First-principles data

At the DFT-r2SCAN level, Zn3NiIr2Ti3 (P-62m, no. 189) (on the lattice of Ti3Ir2NiAl3) shows a calculated E_gap of 0.00 eV.
At the DFT-HSE06 level, CaSrNI (P-3m1, no. 164) (-0.5% biaxial strain in the (0001) plane) shows a calculated E_g (direct) of 3.122 eV.
At the DFT-PBEsol level, ZrSiP2 (Pm, no. 6) shows a softest optical mode frequency at q = 0 (negative if unstable) of 138.0 1/cm.
According to MACE-MPA-0 (machine-learned potential), strontium disulfide (Immm, no. 71) (on the lattice of BaS2) (remark: without LO-TO splitting) has a highest Γ-point phonon frequency of 427 1/cm. Measurements on SrS2 (C2/c) find a highest zone-centre phonon of 474 cm⁻¹ (nanostructure, Raman).
At the DFT-PBEsol level, BaPtTe (I41md) shows an E_form of -1.11 eV per atom.
At the DFT-PBEsol level, RhNb3 (Fm-3m, no. 225) shows a density of states within about 0.2 eV of the Fermi energy of 0.685 states/eV per atom, a Voigt–Reuss–Hill shear modulus of 88.87 GPa, a Young's modulus (Voigt–Reuss–Hill average) of 234.5 GPa, a total energy with respect to the Pm-3n structure of 60.41 meV atom⁻¹, a Poisson's ratio from the Hill-averaged bulk and shear moduli of 0.320 and a longitudinal wave velocity of the polycrystalline aggregate of 5.871 km s⁻¹.
According to DFT-r2SCAN, thallium(I) hexafluoroantimonate (R-3m, no. 166) (+1.5% shear strain between [1-100] and [11-20]) has an E_strained − E_unstrained of -3.799 meV atom⁻¹ and a shear stress of 0.132 GPa.
According to r²SCAN+rVV10, RuGe2 (C2/m, no. 12) has a V/N of 15.4 Å^3/atom.
According to DFT-r2SCAN, RbMg4P2Bi (P4/mmm, no. 123) has a V/N of 27.4 Å^3/atom.
According to revTPSS, LiVN2 (I-42d) has a harmonic average of the effective mass of holes over crystal directions of 1.396 m_e.
At the PBEsol+SOC level, Zr4C2AsSe (P-6m2, no. 187) shows a density of states within about 0.2 eV of the Fermi energy of 0.394 states/eV per atom.
According to PET-OMat-S (machine-learned potential), MoSi2-type AlCr2 (-2% uniaxial strain along [100]) has a V/N of 12.5 Å^3/atom.
According to DFT-HSE06, GaAl3Sb4 (P3m1) has a calculated E_gap of 1.13 eV.
According to rev-vdW-DF2, YRb2CsI6 (R3, no. 146) has a V/N of 52.2 Å^3/atom.
At the TASK level, ordered ZnS0.25Se0.5Te0.25 (Pmm2, no. 25) shows an electron effective mass of 0.19 m_e.
According to DFT-PBEsol, In2CdSeTe3 (P1, no. 1) has a bulk modulus B_0 of 26 GPa.
According to r²SCAN+D3(BJ)-ATM, TiSnHf2O8 (Cmm2, no. 35) has an E_form of -3.18 eV per atom.
At the DFT-r2SCAN level, BaSrCdAs2 (Cmc21) shows a calculated E_g (direct) of 0.969 eV.
At the DFT-PBEsol level, α-cristobalite GeO2 (P41212) shows a softest optical mode frequency at q = 0 (negative if unstable) of 69.55 1/cm.
According to DFT-r2SCAN, K2HgSiS2Se2 (C2) (remark: without LO-TO splitting) has a highest Γ-point phonon frequency of 518 1/cm.
According to OFR2, WTa2GeSi5 (C2, no. 5) (remark: doubtful: it includes the strain energy of another functional's geometry) has an E_form of -0.31 eV per atom.
According to DFT-PBEsol, CdAgCuSiS2Te2 (C2, no. 5) (remark: doubtful: the gap is so narrow that the bands may be inverted) has a harmonic average of the effective mass of holes over crystal directions of 0.478 m_e.
According to DFT-HSE06, MgZnO2 (Cmmm) (+1% biaxial strain in the (001) plane, other dimensions held) has a calculated E_gap of 3.72 eV. Measurements on Mg0.5Zn0.5O (alloy) find a band gap of 4.5 eV (film, metastable solid solution).
At the DFT-r2SCAN level, AuBa2O2Cl (R-3m, no. 166) (+2% biaxial strain in the (11-20) plane) shows a softest optical mode frequency at q = 0 (negative if unstable) of 39.37 1/cm, a direction-averaged optical dielectric constant of 3.442 and a n_∞ (orientational average) of 1.855.
According to DFT-PBEsol, SnSrS2 (Pm, no. 6) has a Voigt–Reuss–Hill shear modulus of 20.25 GPa, a Young's modulus (Voigt–Reuss–Hill average) of 52.77 GPa, a Poisson's ratio from the Hill-averaged bulk and shear moduli of 0.303, a longitudinal wave velocity of the polycrystalline aggregate of 4.040 km s⁻¹ and an aggregate shear-wave velocity V_S of 2.147 km s⁻¹.
According to CHGNet 0.3.0 (machine-learned potential), titanium(IV) selenide (I41/amd, no. 141) has a V/N of 22.9 Å^3/atom. Measurements on TiSe2 (P-3m1) find a volume of 21.80 Å³/atom (diffraction).
According to DFT-HSE06, SnMoW2C4 (P3m1, no. 156) has a V/N of 13.0 Å^3/atom.
At the DFT-r2SCAN level, GaCu2Zr (Fm-3m, no. 225) (-2.25% uniaxial strain along [111], other dimensions held) shows a density of states within about 0.2 eV of the Fermi energy of 0.277 states/eV per atom, an average v_F of 7.935 10⁵ m/s, an E_strained − E_unstrained of 5.602 meV atom⁻¹ and an axial stress under uniaxial loading (tensile positive) of -5.763 GPa.
According to PET-MAD-S 1.6+D3(BJ) (machine-learned potential), BaAl2S4 (Cccm) has a bulk modulus B_0 of 38 GPa.
At the DFT-HSE06 level, ZnFr4Sb2 (R-3m, no. 166) shows a density ρ of 5.068 g/cm³, a mean nearest-neighbor separation of 3.346 Å, a unit-cell parameter a of 6.656 Å, a c-axis lattice parameter of 30.77 Å and an avg. 1NN shell distance (Sb site) of 2.502 Å.
According to DFT-r2SCAN, MAX-phase InZr2N has an E_form of -1.23 eV per atom.
According to DFT-r2SCAN, Cu2LuLaO2Se2 (P4mm, no. 99) (+2% biaxial strain in the (100) plane, other dimensions held) (remark: doubtful) has a static dielectric constant ε_0 of 27.4.